First-principles data

[HSE] Ca4Be3(SeO4)F12 (P-4): calculated E_g (direct) = 7.37 eV
[r2SCAN+rVV10] Cu2HfI6 (P-3): calculated E_g (direct) = 1.61 eV
[HSE] BiScO4 (Cmmm): calculated E_g (direct) = 1.80 eV, calculated energy gap including spin-orbit interaction = 1.85 eV
[HSE] CuTaO3 (Pnma): calculated E_g (direct) = 2.20 eV [lab value: CuTaO3 (R-3c): band gap 2.23 eV (powder, diffuse reflectance)]
[HSE] BTe (P63/mmc): calculated E_g (direct) = 3.10 eV
[HSE] MgGaAlTe2Se2 (C2): calculated E_g (direct) = 2.71 eV, calculated energy gap including spin-orbit interaction = 2.47 eV
[HSE] La3Ga3Mo2O12 (Ia-3d): calculated E_g (direct) = 2.30 eV, calculated energy gap including spin-orbit interaction = 2.28 eV
[HSE] alpha-GeTe: calculated E_g (direct) = 0.95 eV, calculated energy gap including spin-orbit interaction = 0.68 eV [lab value: band gap 0.6 eV (distorted rock salt)]
[r2SCAN+U] TaV2O6 (P1): calculated E_g (direct) = 1.18 eV
[HSE] Cs3Na2GeAs3 (C2/m): calculated E_g (direct) = 1.53 eV, calculated energy gap including spin-orbit interaction = 1.35 eV
[HSE] X1-Gd2SiO5: calculated E_g (direct) = 6.63 eV [lab value: band gap 5.95 eV (monoclinic, single crystal)]
[HSE] Rb2RuBr6 (Fm-3m): calculated E_g (direct) = 1.67 eV
[HSE] BaCuSi2O6 (Pc): calculated E_g (direct) = 4.26 eV, crystal density = 4.20 g/cm^3
[HSE06+D3] Tl2CaS4 (R-3m): calculated E_g (direct) = 0.82 eV, calculated energy gap including spin-orbit interaction = 0.78 eV, crystal density = 5.34 g/cm^3, ΔE vs. competing phases = 86 meV atom⁻¹
[HSE] CsRb(SH)(SeH) (P4): calculated E_g (direct) = 4.28 eV, calculated energy gap including spin-orbit interaction = 4.24 eV
[HSE] Lu2TiO5 (Cmcm): calculated E_g (direct) = 4.88 eV